Calculated properties

Ruddlesden-Popper Ba2SnO4 in I4/mmm by HSE -> incompressibility 109 GPa
Ta2W3Co4 in P-3m1, #164 by BEEF-vdW -> volume 14.5 A^3/atom
TaW6Al in P4/mmm by EAM (force field) -> volume 16.5 A^3/atom
VTi2 in Fd-3m, #227 by GGA-PBEsol -> formation energy from the elements 0.46 eV per atom
SrCaTiO4 in Cmcm, on the lattice of SrCaGeO4 by EV93 (remark: doubtful) -> m_h* (harmonic average over directions) 1.466 mₑ
BaCd2Pd in Cmcm by GGA-PBEsol -> formation energy from the elements -0.46 eV per atom
SrTiIrAl in F-43m, #216 by N12 -> C44 11.38 GPa, polycrystalline Poisson's ratio ν (Hill average) 0.417
PbCdSe2 in Pmc21, #26 by GGA-PBEsol -> calculated direct gap E_g,dir 1.648 eV
MnRu2Co3 in C2/m by r²SCAN -> calculated E_g 0.00 eV
Hf2W3Ni in C2, #5, under an applied pressure of 8 GPa by HSE -> volume 16.4 A^3/atom
Pt2Cu3 in R-3m by EAM (force field) -> lowest Γ-point phonon frequency excluding acoustic modes (imaginary reported as negative) 50.97 1/cm
Ba2TiOS3 in Immm by GGA-PBEsol -> polycrystalline transverse sound velocity 2.758 km/s, Debye temperature Θ_D from the average sound velocity 328.1 K
monoclinic CaGe2O5, -2.4% (100) biaxial strain by r²SCAN -> unit-cell edge length a 6.577 angstrom, unit cell dimension b 8.598 angstrom, c-axis length 6.731 angstrom, density 4.991 g/cm3, ⟨d_NN⟩ 1.820 angstrom, shortest O nearest-neighbour distance 1.740 angstrom [expt.: unstrained CaGe2O5 (phase not stated): density 4.86 g/cm³]
Mg3SnSe2Te2 in R3m, +1.2% biaxial strain in the (11-20) plane by r²SCAN+rVV10 -> calculated E_g 0.65 eV
AuPbBi in P3m1, #156 by MACE-MPA-0 (machine-learned potential) -> lowest Γ-point phonon frequency excluding acoustic modes (imaginary reported as negative) 60.43 1/cm
Ta3Ti2W3 in Immm, #71, -1.6% [001] uniaxial strain by HISS -> volume 16.7 A^3/atom
Cu2HgSiSeS2Te in Cm, #8 by HSE -> formation energy from the elements -0.40 eV per atom
Hf2ZrNi4Si4 in Immm by r²SCAN -> unit-cell edge length a 3.831 angstrom, unit cell dimension b 6.358 angstrom, c-axis length 12.59 angstrom, density 8.616 g/cm3, ⟨d_NN⟩ 2.446 angstrom, shortest Ni nearest-neighbour distance 2.329 angstrom
ScAgP2Se6 in P-31c, #163 by HSE06+D3(BJ) -> calculated direct gap E_g,dir 2.491 eV
Nb4ZnC2As in P-6m2, #187 by DFT-LDA (remark: doubtful: it includes the strain energy of another functional's geometry) -> formation energy from the elements -0.58 eV per atom
C6H8N2O2Te in P21/c, #14 by HISS -> calculated E_g 3.15 eV
scandium trifluoride in Pm-3m, #221, -3% [110] uniaxial strain by GGA-PBEsol (remark: without LO-TO splitting) -> ω_max(Γ) 478 1/cm [expt.: unstrained ScF3 (Pm-3m): highest zone-centre phonon 520 cm⁻¹ (powder, infrared absorption band)]
AgOF in C2/m by r²SCAN -> volume 14.3 A^3/atom
Ti2ZrRuN4 in P-6m2, #187, under an applied pressure of 3 GPa by HSE12 -> calculated E_g 0.00 eV
ScGaN2 in R-3m, #166, at the lattice parameters of InGaN2 by SevenNet-0 (machine-learned potential) -> lowest Γ-point phonon frequency excluding acoustic modes (imaginary reported as negative) -101.2 1/cm
Nb2MoRu in P4/mmm by HSE (remark: doubtful: it includes the strain energy of another functional's geometry) -> formation energy from the elements -0.37 eV per atom
PtNiCu2Al6 in P3m1, #156, +1% (0001) biaxial strain by r²SCAN -> unit-cell edge length a 4.177 angstrom, c-axis length 9.879 angstrom, density 6.037 g/cm3, ⟨d_NN⟩ 2.435 angstrom, shortest Pt nearest-neighbour distance 2.501 angstrom, longest Pt–X distance (X = first-shell neighbor) 2.861 angstrom
MgGaF5 in C2/c, #15, -2.4% (100) biaxial strain by vdW-DF -> calculated E_g 5.60 eV
carbon diselenide in Cmce, #64 by PBEsol+D3 -> m_h* (harmonic average over directions) 1.106 mₑ
CsKZn2Sb2 in P-3m1, #164 by PBEsol+D3 -> formation energy from the elements -0.36 eV per atom
C6Cl4S4 in P21/c, #14, -1.2% [001] uniaxial strain by rVV10 (remark: doubtful) -> m_h* (harmonic average over directions) 3.094 mₑ
Ni2CoAl4 in R-3m, #166 by EAM (force field) -> C11 101.0 GPa, C12 101.8 GPa, C13 85.25 GPa, C33 119.4 GPa, C44 26.66 GPa